Calculated properties

Task: estimate the DFT (r2SCAN) result for a substitutional molybdenum impurity at the vanadium site (Mo_V) in VNa₃O₄ (space group #121) (1 out of 4).
Answer: substitution energy E_sub 2.99 eV

Q: What does DFT (r2SCAN) give for the (001) surface plane of Mo₃W₄ (space group #139) (11.0 Å thick film)?
A: The mean distance to the closest neighbouring atom is 2.673 Å, the height difference between the highest and lowest nuclei in the film is 9.125 Å and the shortest nearest-neighbor distance is 2.630 Å.

Q: What does r2SCAN+D3(BJ) give for the (010) surface of LiAsSe2 (space group Cc) (8.1 Å film)?
A: The theoretical E_gap is 0.87 eV.
As measured, bulk LiAsSe2 (Cc) has a band gap of 1.06 eV (powder).

Q: What does DFT (PBEsol) give for the (001) surface of Pt3Au (space group C2/c) (4.6 Å film)?
A: The electronic density of states near the Fermi level (within about 0.2 eV) is 1.440 states/eV per atom.

Q: What does PBE0@PBE give for a 2D form of monoclinic InSe (2 ML)?
A: The theoretical lowest direct bandgap is 2.948 eV.
Experiment gives bulk InSe (layered) a smallest direct gap of 1.42 eV (optical).

Q: What does DFT (PBE) give for a 2D form of ZrHfS₆ (remark: doubtful: it includes the strain energy of another functional's geometry)?
A: The E_mix (reference: ZrS₃ and HfS₃ sheets of the same type) is -0.065 meV per atom.

Q: What does DFT (PBEsol) give for a neutral gallium interstitial (Gaᵢ) in AlGa₂P₃ (space group #156) (calculated in a cell of 36 atoms)?
A: The theoretical max. energy gap near EF is 1.125 eV and the theoretical energy gap between occupied and unoccupied states is 0.000 eV.

Q: What does HSE06+D3(BJ) give for the (100) surface plane of Nb₂S₅ (space group #5) (15.6 Å thick film)?
A: The theoretical E_gap is 1.28 eV.